{"compound": "Pt3AuGa4", "space_group": "P4/mmm", "method": "GGA-PBEsol", "theoretical band gap [eV]": 0.00}
{"compound": "MnAl2Ga", "space_group": "P63/mmc", "system": "spins up-up-down-down", "method": "DFT-LDA", "net magnetic moment [μB per atom]": 0.00}
{"compound": "AgNbWO6", "space_group": "P-42_1m", "method": "r²SCAN", "formation energy [eV per atom]": -2.19}
{"compound": "MgCd2O3", "space_group": "P3m1", "method": "r²SCAN", "density [g/cm³]": 5.550, "mean distance to the nearest neighbour [Å]": 2.085, "lattice constant a [Å]": 3.482, "lattice constant c [Å]": 16.93, "mean distance from the Cd site to its 4 nearest neighbours [Å]": 2.175}
{"compound": "Ta3WSe6", "space_group": "R3", "method": "HSE", "theoretical band gap [eV]": 0.00}
{"compound": "Cs3Nb2S11", "space_group": "C2/c", "method": "HSE", "remark": "doubtful: it includes the strain energy of another functional's geometry", "formation energy [eV per atom]": -0.98}
{"compound": "Cs4TaNb3N8", "space_group": "P-4", "method": "GGA-PBEsol", "formation energy [eV per atom]": -0.94}
{"compound": "In4NAs3", "space_group": "Pmm2", "system": "on the lattice of In4NP3", "method": "PBEsol+D3(BJ)", "density of states within about 0.2 eV of the Fermi level [states/eV per atom]": 0.046}
{"compound": "Mg2Sc2S3Te2", "space_group": "P-3m1", "system": "on the lattice of Mg2Al2S3Te2", "method": "HSE06+D3", "mean distance to the nearest neighbour [Å]": 2.513, "mean distance from the Sc site to its first shell of neighbours [Å]": 2.324}
{"compound": "GeSi4C5", "space_group": "Cm", "method": "GGA-PBEsol", "volume [Å³ per atom]": 10.6}
{"compound": "Cd4GeSTe4", "space_group": "I4mm", "method": "GGA-PBEsol", "theoretical band gap [eV]": 0.00}
{"compound": "VPtGe", "space_group": "P21/m", "method": "HSE", "volume [Å³ per atom]": 14.3}
{"compound": "Sn2NbTe4", "space_group": "C2/m", "method": "r²SCAN", "volume [Å³ per atom]": 31.7}
{"compound": "Zr4Pt4SnGeSi2", "space_group": "Pm", "method": "HSE", "volume [Å³ per atom]": 19.6}
{"compound": "Ba2GaNbO6", "space_group": "P4/mmm", "system": "-2.4% uniaxial strain along [100]", "method": "DFT-LDA", "theoretical band gap [eV]": 0.57}
{"compound": "GaAlBP3", "space_group": "Cm", "method": "HSE", "remark": "doubtful", "mean electron effective mass [electron masses]": 0.34}
{"compound": "Mg2Ti4CN", "space_group": "P-3m1", "system": "-3% uniaxial strain along [0001]", "method": "r²SCAN", "lattice constant a [Å]": 3.086, "lattice constant c [Å]": 14.25, "density [g/cm³]": 3.759, "mean distance to the nearest neighbour [Å]": 2.327, "shortest distance from N to its first shell of neighbours [Å]": 2.083, "longest distance from N to its first shell of neighbours [Å]": 2.083}
{"compound": "FeNi4Ga3", "space_group": "P4/mmm", "method": "GGA-PBEsol", "formation energy [eV per atom]": -0.30}
{"compound": "Mg2TaO3", "space_group": "C2/m", "method": "r²SCAN", "remark": "doubtful: a missing or small moment may come from starting with too little spin, or none", "density of states within about 0.4 eV of the Fermi level [states/eV per atom]": 0.293}
{"compound": "PtNiSi2", "space_group": "Pm", "system": "+1.6% biaxial strain in the (001) plane", "method": "SevenNet-l3i5 (machine-learned potential)", "volume [Å³ per atom]": 13.8}
{"compound": "V3PdCu", "space_group": "I4mm", "system": "+3% biaxial strain in the (001) plane", "method": "MS1", "density of states within about 0.2 eV of the Fermi level [states/eV per atom]": 0.807}
{"compound": "TiCoGe", "space_group": "P-62m", "method": "GGA-PBEsol", "volume [Å³ per atom]": 13.3}
{"compound": "hexagonal diamond silicon", "space_group": "P6_3/mmc", "observed": "Si (Fd-3m): volume = 20.02 Å³/atom (300 K, diffraction)", "method": "vdW-DF3-opt1", "volume [Å³ per atom]": 20.2}
{"compound": "Pd2SeS3", "space_group": "P2_1", "system": "-0.8% biaxial strain in the (001) plane", "method": "r2SCAN+rVV10", "volume [Å³ per atom]": 19.8}